Calculations on cobalt at the gallium position in GaN (site fraction 1/18) with DFT-r2SCAN (remark: doubtful: the run may have ended in a false, metastable or unconverged electronic or spin state) yield a calculated widest band gap in the vicinity of the Fermi level of 1.407 eV and a calculated highest occupied to lowest unoccupied eigenvalue gap of 0.000 eV. In the lab, undoped GaN (wurtzite, P63mc) shows a band gap of 3.4 eV (optical).

Calculations on a neutral missing calcium atom in Mg2CaS3 in P-3m1, no. 164 (simulation box of 24 atoms) with DFT-r2SCAN (remark: doubtful: the moment doesn't fit the electron count, so bands are partly filled on this k-mesh) yield a total magnetic moment per cell of 1.864 μB and a largest local spin magnetic moment μ_spin of 0.198 μB.

Calculations on the TaO (1 1 0) surface in Pm-3m, no. 221 (film 12.8 angstroms in thickness) with AM05 yield a density of states within about 0.2 eV of the Fermi energy of 0.482 states/eV per atom.

With PET-OMAD-S (machine-learned potential), we obtain for Cu2V6Ti3Ta in R3m, no. 160 a volume per atom of 14.0 Å³/atom.

Calculations on the scheelite-type HfGeO4 (1 0 1) surface (film 8.8 angstroms in thickness) with DFT-r2SCAN yield an E_surf of 1.80 J/m^2.

With HSE03, we obtain for cubic diamond (C) a calculated widest band gap in the vicinity of the Fermi level of 5.061 eV and a calculated highest occupied to lowest unoccupied eigenvalue gap of 5.061 eV. Measurements on it find a band gap of 5.5 eV (diamond, 298 K).

With rVV10, we obtain for neutral rhenium on the niobium site (site 2 of 2) in ReMoNb2Se8 in Pmm2, no. 25 (simulation box of 24 atoms) a density of states within about 0.4 eV of the Fermi energy of 0.403 states/eV per atom.

With DFT (LDA), we obtain for BiSc2Se in R3m, no. 160 a density of states within about 0.4 eV of the Fermi energy of 0.617 states/eV per atom.

With DFT-HSE06, we obtain for the In2Mg7 (11-20) surface in P-31m, no. 162 (film 5.5 angstroms in thickness) (remark: doubtful: the cells may differ in a second way, such as a distortion that only some of them made, so their differences needn't come from the stated change) a density of states within about 0.2 eV of the Fermi energy of 0.306 states/eV per atom.

Calculations on the SrBaF2 (11-20) surface in R-3m, no. 166 (film 4.4 angstroms in thickness) with DFT-PBEsol (remark: doubtful: the average over energy may be far from the value at the Fermi level itself, and can even change the other way) yield a density of states within about 0.2 eV of the Fermi energy of 0.449 states/eV per atom.

Calculations on TaNi5 in C2/m with DFT-PBEsol (remark: without LO-TO splitting) yield a maximum zone-center phonon frequency (no LO-TO splitting) of 268 cm^-1.

Calculations on a neutral missing zirconium atom in MoZrS2Te2 in P3m1, no. 156 (simulation box of 24 atoms) with r2SCAN+rVV10 yield an average outward movement of the atoms coordinating the defect site of -0.049 Å and a largest displacement magnitude among host-lattice atoms of 0.211 Å.